{"compound": "In₃Ga₂AlN₆", "space_group": "Cm", "system": "-1% axial strain in the [001] direction", "method": "DFT-PBE", "unit-cell parameter a [angstrom]": 12.48, "unit-cell parameter b [angstrom]": 3.378, "c-axis length [angstrom]": 7.993, "ρ [g cm⁻³]": 6.066, "mean nearest-neighbour distance [angstrom]": 2.012, "minimum first-shell coordination distance d_min of N [angstrom]": 1.902}
{"compound": "ordered BaTi₀.₅Hf₀.₅O₃", "space_group": "P4/mmm", "system": "at 4 GPa", "method": "DFT-PBEsol", "unit-cell parameter a [angstrom]": 4.056, "c-axis length [angstrom]": 8.047, "ρ [g cm⁻³]": 7.489, "mean nearest-neighbour distance [angstrom]": 2.156, "average Hf-site bond length (6 nearest neighbors) [angstrom]": 2.048}
{"compound": "monoclinic Na₂CO₃", "system": "(001) biaxial strain, ε = +3%", "method": "DFT-r2SCAN", "unit-cell parameter a [angstrom]": 9.076, "unit-cell parameter b [angstrom]": 5.434, "c-axis length [angstrom]": 5.810, "ρ [g cm⁻³]": 2.526, "mean nearest-neighbour distance [angstrom]": 1.667, "minimum first-shell coordination distance d_min of O [angstrom]": 1.289, "measured": "Na2CO3 (C2/m): a = 8.905, b = 5.237, c = 6.045 Å (on the paper's own axes); unstrained Na2CO3 (monoclinic, C2/m): density 2.533 g/cm³ (293 K)"}
{"compound": "NbRu₂IrO₈", "space_group": "Imm2", "system": "at 5 GPa", "method": "DFT-r2SCAN", "unit-cell parameter a [angstrom]": 6.411, "unit-cell parameter b [angstrom]": 6.527, "c-axis length [angstrom]": 6.128, "ρ [g cm⁻³]": 7.969, "mean nearest-neighbour distance [angstrom]": 1.957, "minimum first-shell coordination distance d_min of Ir [angstrom]": 1.965}
{"compound": "Ti3Nb3Al2C4", "space_group": "P-3m1", "method": "DFT-PBEsol", "unit-cell parameter a [angstrom]": 3.083, "c-axis length [angstrom]": 18.66, "ρ [g cm⁻³]": 5.671, "mean nearest-neighbour distance [angstrom]": 2.248}
{"compound": "MgCd₂Te₃", "space_group": "P3m1", "method": "DFT-PBE", "unit-cell parameter a [angstrom]": 4.662, "c-axis length [angstrom]": 11.39, "ρ [g cm⁻³]": 4.893, "mean nearest-neighbour distance [angstrom]": 2.844}
{"compound": "HfMoWTiO8", "space_group": "Pmmm", "system": "-1% biaxial strain in the (100) plane", "method": "DFT-PBE", "unit-cell parameter a [angstrom]": 3.043, "unit-cell parameter b [angstrom]": 6.682, "c-axis length [angstrom]": 6.847, "ρ [g cm⁻³]": 7.564, "mean nearest-neighbour distance [angstrom]": 2.014, "minimum first-shell coordination distance d_min of Mo [angstrom]": 2.049}
{"compound": "Ti₂NbCN₂", "space_group": "Amm2", "system": "(100) biaxial strain, ε = -0.5%", "method": "DFT-r2SCAN", "unit-cell parameter a [angstrom]": 4.341, "unit-cell parameter b [angstrom]": 4.308, "c-axis length [angstrom]": 12.92, "ρ [g cm⁻³]": 6.288, "mean nearest-neighbour distance [angstrom]": 2.125, "minimum first-shell coordination distance d_min of C [angstrom]": 2.117}
{"compound": "ordered Hf₁.₅Zr₀.₅NbN₃", "space_group": "P3m1", "method": "DFT-PBE", "unit-cell parameter a [angstrom]": 3.196, "c-axis length [angstrom]": 15.57, "ρ [g cm⁻³]": 10.81, "mean nearest-neighbour distance [angstrom]": 2.238, "minimum first-shell coordination distance d_min of Hf [angstrom]": 2.217, "maximum first-shell Hf–neighbour separation r_max [angstrom]": 2.284}
{"compound": "CdI2-type MgI₂", "method": "PBE+D3(BJ)", "unit-cell parameter a [angstrom]": 4.123, "c-axis length [angstrom]": 6.830, "ρ [g cm⁻³]": 4.593, "mean nearest-neighbour distance [angstrom]": 2.912, "measured": "a = 4.14, c = 6.9 Å (CdI2 type), density 4.43 g/cm³ (hexagonal)"}
{"compound": "TiVO3", "space_group": "R-3", "method": "DFT-PBE", "unit-cell parameter a [angstrom]": 5.053, "c-axis length [angstrom]": 14.06, "ρ [g cm⁻³]": 4.705, "mean nearest-neighbour distance [angstrom]": 1.962, "minimum first-shell coordination distance d_min of V [angstrom]": 2.062, "maximum first-shell V–neighbour separation r_max [angstrom]": 2.064}
{"compound": "hexagonal Lu₂O₃", "system": "(0001) biaxial strain, ε = +0.75%", "method": "DFT-PBEsol", "unit-cell parameter a [angstrom]": 3.590, "c-axis length [angstrom]": 5.670, "ρ [g cm⁻³]": 10.44, "mean nearest-neighbour distance [angstrom]": 2.225, "minimum first-shell coordination distance d_min of Lu [angstrom]": 2.155, "maximum first-shell Lu–neighbour separation r_max [angstrom]": 2.508, "measured": "unstrained Lu2O3 (phase not stated): density 9.42 g/cm³ (cubic)"}
{"compound": "ordered W₀.₇₅Mo₀.₂₅S₀.₇₅Se₁.₂₅", "space_group": "Cm", "method": "PBE+D3(BJ)", "unit-cell parameter a [angstrom]": 25.72, "unit-cell parameter b [angstrom]": 3.231, "c-axis length [angstrom]": 5.595, "ρ [g cm⁻³]": 8.332, "mean nearest-neighbour distance [angstrom]": 2.460, "interaxial angle β in the conventional cell [deg]": 102.6}
{"compound": "ordered Ge₀.₁₈₇₅Si₀.₈₁₂₅", "space_group": "Cm", "system": "(001) biaxial strain, ε = -0.8%", "method": "DFT-PBE", "unit-cell parameter a [angstrom]": 12.85, "unit-cell parameter b [angstrom]": 3.878, "c-axis length [angstrom]": 13.58, "ρ [g cm⁻³]": 2.903, "mean nearest-neighbour distance [angstrom]": 2.368, "minimum first-shell coordination distance d_min of Ge [angstrom]": 2.404}
{"compound": "Ga₃PSb₂", "space_group": "Imm2", "method": "DFT-r2SCAN", "unit-cell parameter a [angstrom]": 4.177, "unit-cell parameter b [angstrom]": 12.52, "c-axis length [angstrom]": 5.892, "ρ [g cm⁻³]": 5.215, "mean nearest-neighbour distance [angstrom]": 2.464, "minimum first-shell coordination distance d_min of Ga [angstrom]": 2.364}
{"compound": "BaNi4Sb6", "space_group": "C2/c", "method": "DFT-PBE", "unit-cell parameter a [angstrom]": 9.182, "unit-cell parameter b [angstrom]": 8.655, "c-axis length [angstrom]": 12.45, "interaxial angle β in the conventional cell [deg]": 92.10}
{"compound": "CoNiCu₂", "space_group": "P4mm", "system": "(001) biaxial strain, ε = -2.4%", "method": "DFT (LDA)", "unit-cell parameter a [angstrom]": 2.389, "c-axis length [angstrom]": 7.210, "ρ [g cm⁻³]": 9.878, "mean nearest-neighbour distance [angstrom]": 2.388, "minimum first-shell coordination distance d_min of Cu [angstrom]": 2.389, "maximum first-shell Cu–neighbour separation r_max [angstrom]": 2.513}
{"compound": "Fe₂PtPdNi₈", "space_group": "P2/m", "system": "(001) biaxial strain, ε = +3%", "method": "DFT-PBE", "unit-cell parameter a [angstrom]": 5.304, "unit-cell parameter b [angstrom]": 3.712, "c-axis length [angstrom]": 7.964, "ρ [g cm⁻³]": 9.886, "mean nearest-neighbour distance [angstrom]": 2.499, "minimum first-shell coordination distance d_min of Ni [angstrom]": 2.473}
{"compound": "Pb₂ZrGeN₄", "space_group": "Cm", "system": "at 5 GPa", "method": "DFT-PBEsol", "unit-cell parameter a [angstrom]": 9.499, "unit-cell parameter b [angstrom]": 5.816, "c-axis length [angstrom]": 5.348, "ρ [g cm⁻³]": 8.559, "mean nearest-neighbour distance [angstrom]": 1.983, "minimum first-shell coordination distance d_min of Ge [angstrom]": 1.823}
{"compound": "La₂PtAlSn₂", "space_group": "Imm2", "system": "(001) biaxial strain, ε = +1.6%", "method": "DFT-PBE", "unit-cell parameter a [angstrom]": 4.517, "unit-cell parameter b [angstrom]": 4.518, "c-axis length [angstrom]": 16.13, "ρ [g cm⁻³]": 7.437, "mean nearest-neighbour distance [angstrom]": 2.898, "minimum first-shell coordination distance d_min of Sn [angstrom]": 2.627}
{"compound": "Mg₂ZnPAs", "space_group": "P3m1", "method": "DFT-PBE", "unit-cell parameter a [angstrom]": 4.117, "c-axis length [angstrom]": 6.654, "ρ [g cm⁻³]": 3.738, "mean nearest-neighbour distance [angstrom]": 2.591}
{"compound": "HAlO2", "space_group": "Pmn21", "system": "at 2.5 GPa", "method": "DFT-PBE", "unit-cell parameter a [angstrom]": 2.851, "unit-cell parameter b [angstrom]": 4.229, "c-axis length [angstrom]": 4.738, "ρ [g cm⁻³]": 3.487, "mean nearest-neighbour distance [angstrom]": 1.363, "minimum first-shell coordination distance d_min of O [angstrom]": 1.047, "measured": "HAlO2 (Pmn21): a = 2.83 Å (single crystal, 295 K, single-crystal X-ray diffraction, on the paper's own axes); HAlO2 (δ, Pmn21) at ambient pressure: density 3.533 g/cm³"}
{"compound": "TaVSe5", "space_group": "Pm", "system": "-1% biaxial strain in the (001) plane", "method": "PBE+D3(BJ)", "unit-cell parameter a [angstrom]": 6.339, "unit-cell parameter b [angstrom]": 3.727, "c-axis length [angstrom]": 8.461, "ρ [g cm⁻³]": 5.502, "mean nearest-neighbour distance [angstrom]": 2.315, "minimum first-shell coordination distance d_min of V [angstrom]": 2.209}
{"compound": "Fe4Co3Pt", "space_group": "Cmmm", "method": "DFT-PBE", "unit-cell parameter a [angstrom]": 5.847, "unit-cell parameter b [angstrom]": 11.61, "c-axis length [angstrom]": 2.867, "ρ [g cm⁻³]": 10.16, "mean nearest-neighbour distance [angstrom]": 2.475, "minimum first-shell coordination distance d_min of Co [angstrom]": 2.448}
{"compound": "Ag₂Mn₉O₁₉", "space_group": "C2/m", "method": "PBE+U", "unit-cell parameter a [angstrom]": 12.07, "unit-cell parameter b [angstrom]": 3.897, "c-axis length [angstrom]": 15.19, "interaxial angle β in the conventional cell [deg]": 103.0}
{"compound": "TiPdSi2", "space_group": "Pmc21", "system": "+2% biaxial strain in the (010) plane", "method": "DFT-PBE", "unit-cell parameter a [angstrom]": 3.823, "unit-cell parameter b [angstrom]": 9.971, "c-axis length [angstrom]": 6.346, "ρ [g cm⁻³]": 5.779, "mean nearest-neighbour distance [angstrom]": 2.478, "minimum first-shell coordination distance d_min of Si [angstrom]": 2.394}
{"compound": "Ti₂Nb₂VN₅", "space_group": "R3m", "system": "(0001) biaxial strain, ε = +1%", "method": "DFT (LDA)", "unit-cell parameter a [angstrom]": 3.007, "c-axis length [angstrom]": 36.55, "ρ [g cm⁻³]": 7.005, "mean nearest-neighbour distance [angstrom]": 2.101, "minimum first-shell coordination distance d_min of V [angstrom]": 2.057, "maximum first-shell V–neighbour separation r_max [angstrom]": 2.082}
{"compound": "Hg", "space_group": "P6/mmm", "method": "DFT-PBE", "remark": "doubtful", "unit-cell parameter a [angstrom]": 5.618, "c-axis length [angstrom]": 3.312, "mean nearest-neighbour distance [angstrom]": 3.267}
{"compound": "LiPbVF₆", "space_group": "P3̄1c", "method": "PBE+U", "unit-cell parameter a [angstrom]": 5.342, "c-axis length [angstrom]": 10.64}
{"compound": "CuSe", "space_group": "Fm3̄m", "method": "DFT-PBEsol", "unit-cell parameter a [angstrom]": 5.052, "ρ [g cm⁻³]": 7.340, "mean nearest-neighbour distance [angstrom]": 2.526, "measured": "CuSe (klockmannite, P63/mmc): density 6.122 g/cm³ (298 K, X-ray density)"}
{"compound": "BeGa₂O₄", "space_group": "P2₁/m", "system": "(001) biaxial strain, ε = +1.2%", "method": "DFT-PBE", "unit-cell parameter a [angstrom]": 7.932, "unit-cell parameter b [angstrom]": 3.077, "c-axis length [angstrom]": 7.797, "ρ [g cm⁻³]": 4.282, "mean nearest-neighbour distance [angstrom]": 1.754, "minimum first-shell coordination distance d_min of Ga [angstrom]": 1.827}
{"compound": "ordered NiSi₀.₂₅Ge₀.₇₅", "space_group": "Pm", "method": "DFT-r2SCAN", "unit-cell parameter a [angstrom]": 5.287, "unit-cell parameter b [angstrom]": 3.396, "c-axis length [angstrom]": 5.763, "ρ [g cm⁻³]": 7.714, "mean nearest-neighbour distance [angstrom]": 2.310, "interaxial angle β in the conventional cell [deg]": 90.02}